DFT results

- TlInCd2F4Cl2 (#107): LDA direction-averaged hole mass m_h (harmonic mean) 0.740 m_0, mixing enthalpy with respect to P4mm TlCdF2Cl and P4mm InCdF2Cl -0.874 meV atom⁻¹, shear modulus (VRH average) 9.83 GPa, VRH Young's modulus 27.83 GPa, highest Γ-point phonon frequency of the simulation cell 444.6 cm-1, VRH Poisson's ratio 0.416
- HgMg3Te4 (Amm2), +2% uniaxial strain along [001]: CAM-B3LYP calculated E_g^dir 4.256 eV
- Y2RhCdAl4 intermetallic (#38): r2SCAN atomic volume 19.5 Å^3/atom
- CaPtPb2O6 (calcium platinum lead oxide) (#65), +4.5% uniaxial deformation along [100]: PBEsol (remark: doubtful: the average over energy may be far from the value at the Fermi level itself, and can even change the other way) density of states within about 0.2 eV of the Fermi energy 0.290 states/eV per atom
- Al4P3Sb (Amm2), +1% uniaxial strain along [100]: HSE06 calculated E_g^dir 1.204 eV
- ScBa2TaO6 (scandium barium tantalum oxide) (#38), same cell size and shape as ScPb2TaO6: sX-LDA calculated energy band gap 2.52 eV; vs experimental value: unstrained ScBa2TaO6 (Fm-3m): band gap 4.66 eV (powder, diffuse reflectance)
- V2Pt3Zn intermetallic (#123): r2SCAN+SOC atomic volume 14.0 Å^3/atom
- ordered W0.25Mo0.75Se2 (#187), -1.5% uniaxial deformation along [11-20]: PET-OMAD-S+D3(BJ) (machine-learned potential) total energy per atom referenced to zero strain 2.426 meV atom⁻¹, uniaxial tensile stress (negative in compression) -2.800 GPa
- PtCu3Ag2 (P-3m1): EAM (force field) single-crystal elastic constant C44 33.80 GPa, VRH Poisson's ratio 0.352, longitudinal acoustic velocity (polycrystalline average) 3.874 km/s, polycrystalline transverse sound velocity 1.852 km/s, Debye temperature from elastic wave velocities 256.0 K
- Si3GeTe4I4 (P1), -1.5% biaxial strain in the (010) plane: PET-OMat-S+D3(BJ) (machine-learned potential) total energy per atom referenced to zero strain 1.672 meV atom⁻¹, ⟨σ_∥⟩ (tension positive) -0.524 GPa
- ordered Sn0.5Ge0.25Si0.25O2 (#12): MGGAC direction-averaged hole mass m_h (harmonic mean) 1.388 m_0
- ordered Ge0.5Si2.5C (#38), pressure: 3 GPa: PBEsol (remark: without LO-TO splitting) maximum zone-center phonon frequency (no LO-TO splitting) 676 cm-1
- ordered KNa0.5Li0.5S0.5Se0.5 (#25), +1% equibiaxial strain in (100): r2SCAN+D3(BJ) calculated energy band gap 3.18 eV
- ordered Cd0.25Zn0.75Se (#115), -0.75% equibiaxial strain in (110): CHGNet 0.3.0 (machine-learned potential) total energy per atom referenced to zero strain 0.416 meV atom⁻¹, ⟨σ_∥⟩ (tension positive) -0.337 GPa
- wolframite-type scandium niobate, +3% equibiaxial strain in (001): CHGNet 0.3.0 (machine-learned potential) total energy per atom referenced to zero strain 12.81 meV atom⁻¹, ⟨σ_∥⟩ (tension positive) 5.367 GPa
- BaPbF4 (barium lead fluoride) (#123): RPA@r2SCAN formation energy per atom -3.28 eV atom⁻¹
- CsSrInBr6 (cesium strontium indium bromide) (#149), same cell size and shape as CsSrInCl6: r2SCAN lowest optical-branch frequency at the BZ center (negative for an imaginary mode) -31.07 cm-1, one-third of the trace of the high-frequency dielectric tensor 2.949, orientationally averaged refractive index in the long-wavelength limit 1.717, refractive index difference n_e − n_o -0.051
- Sc3TiCu4 intermetallic (#123): MACE-MPA-0 (machine-learned potential) bulk modulus K 85 GPa
- 9R copper: r2SCAN+D3(BJ) calculated energy band gap 0.00 eV; vs experimental value: Cu (phase not stated): band gap 0 eV (a metal, no gap)
- MgHg3S2Te2 (Amm2): TASK calculated energy band gap 0.70 eV
- LaRu2B2 (lanthanum ruthenium boride) (#70): r2SCAN intrinsic resistivity at 300 K 56.8 uOhm cm
- Al6GaN3As4 (#160): r2SCAN density of states within about 0.4 eV of the Fermi energy 0.055 states/eV per atom
- TaV2C3 (P-6m2): HSE06 density of states within about 0.4 eV of the Fermi energy 0.258 states/eV per atom, spin polarization near the Fermi level 10.47 %, largest single-site spin moment (m_max) 0.868 μB
- KSrRhF6 (potassium strontium rhodium fluoride) (#149): HISS lowest optical-branch frequency at the BZ center (negative for an imaginary mode) -43.31 cm-1
- Mg2Zn3CdS2Se4 (#1), -4.5% equibiaxial strain in (100), other strain components zero: DD-RSH-CAM calculated E_g^dir 3.732 eV
- VSi2C3 (#156): r2SCAN atomic volume 10.8 Å^3/atom
- Ta3Zr2CN4 (#156): r2SCAN phonon-limited basal-plane resistivity at 300 K 38.13 uOhm cm, e-ph resistivity at 300 K (I ∥ c) 511.6 uOhm cm, λ_ep 0.673, electron mean free path at 300 K 2.883 nm
- ordered BiTe0.5S1.5 (#1): PBEsol (remark: doubtful) direction-averaged hole mass m_h (harmonic mean) 0.341 m_0
- RhCo3Zn4 intermetallic (#123), same cell size and shape as RhPt3Zn4: r2SCAN (remark: doubtful; without LO-TO splitting) maximum zone-center phonon frequency (no LO-TO splitting) 205 cm-1
- Mg6IrRh2 intermetallic (#164): LAK formation energy per atom -0.39 eV atom⁻¹
- TiNiCuSi2 (titanium nickel copper silicide) (#119): HSE06 atomic volume 13.0 Å^3/atom
- Pt2Cu3 intermetallic (#166), +2.4% equibiaxial strain in (0001): vdW-DF-C09 density of states within about 0.2 eV of the Fermi energy 0.395 states/eV per atom, total energy per atom referenced to zero strain 17.71 meV atom⁻¹, ⟨σ_∥⟩ (tension positive) 8.409 GPa